Computed values

Crystal; Space group; System; Method; Remark; Theoretical band gap [eV]; measured
C6H12N2O8; P-1; at 6 GPa; r²SCAN+D3(BJ)-ATM; -; 3.87; -
Cu2Sb-type AlMnGe; P4/nmm; -1.5% biaxial strain in the (001) plane; DFT-LDA; -; 0.00; unstrained AlMnGe (P4/nmm): band gap 0 eV (metallic, no gap)
8H-SiC; P63mc; -0.8% biaxial strain in the (11-20) plane; HSE06 hybrid DFT; -; 2.59; unstrained SiC (8H, P63mc): band gap 2.86 eV (indirect, exciton gap)
Sc2S3; Fddd; +1.6% uniaxial strain along [001]; DFT-LDA; -; 0.84; unstrained Sc2S3 (Fddd): band gap 2.8 eV
Sc4La2As2S; Cm; -1.6% biaxial strain in the (001) plane; GGA-PBEsol; -; 0.00; -
Sn3NiFe2; Cmmm; -; HSE06 hybrid DFT; -; 0.00; -
Mg2PAs3; Cmc21; -; HSE06 hybrid DFT; -; 1.30; -
Ba2KO6I; Fm-3m; -; GGA-PBEsol; doubtful; 3.04; -
HfGeN2O; Cc; -1.5% biaxial strain in the (001) plane, other dimensions held; ωB97X; -; 9.39; -
PbSr2B3P3O15; C2; +1% uniaxial strain along [100]; HSEsol; -; 6.55; -
HgMg4Se2Te3; R3m; +1.6% uniaxial strain along [11-20], other dimensions held; GW (G0W0 from r²SCAN); -; 1.75; -
Ga3Co4Mo; I4/mmm; -; GGA-PBEsol; -; 0.00; -
FeCo4Pt; P6/mmm; +1.5% shear strain between [0001] and [11-20]; HSE06 hybrid DFT; -; 0.00; -
TiNb2In; P42/mmc; -; HSE06 hybrid DFT; -; 0.00; -
Pt6GaGe; I-42m; -1.6% biaxial strain in the (001) plane; HSE06 hybrid DFT; -; 0.00; -
Ag4TeF2; I4/mmm; -; revPBE0; -; 3.28; -
MoSi2-type AlCr2; -; +2% uniaxial strain along [100]; HSE12; -; 0.00; -
C7H6N2O8; C2; -; DFT-LDA; -; 2.20; -
NiPt4Fe5; P4/mmm; -0.75% uniaxial strain along [001]; HSE12s; -; 0.00; -
CdSnSeTe; P63mc; -; HSE06 hybrid DFT; -; 0.79; -
AlNi8; I4/mmm; -; HISS; -; 0.00; -
Hf8Ru3Pd; P4/mmm; -; DFT-LDA; -; 0.00; -
Mg2Cd5STe6; Cm; -; HSE06 hybrid DFT; -; 1.83; -
Al4Te2SeS; R3m; -; HSE06+D3(BJ); -; 1.46; -
AlGaPbBr6; R3; +1% uniaxial strain along [11-20]; HSE06+D3(BJ); -; 3.59; -
stannite SnHgCu2S4; -; -; HSE06 hybrid DFT; -; 0.75; band gap 0.9 eV (powder, diffuse reflectance)
AsF3; P63/mmc; -; HSE03; -; 4.09; -
HgSbAs; P3m1; -; r2SCAN meta-GGA; -; 0.00; -
Ga4TeSeS2; P1; -; HSE06+D3; -; 1.91; -
Pt4ZrS7Se3; P3m1; +1.6% biaxial strain in the (0001) plane, other dimensions held; HSE06 hybrid DFT; -; 0.31; -
CeAs5; P21/m; at 4.5 GPa; HSE06 hybrid DFT; -; 0.00; -
ReLaRb2N4; I-4; at 0.5 GPa; r2SCAN meta-GGA; -; 2.22; -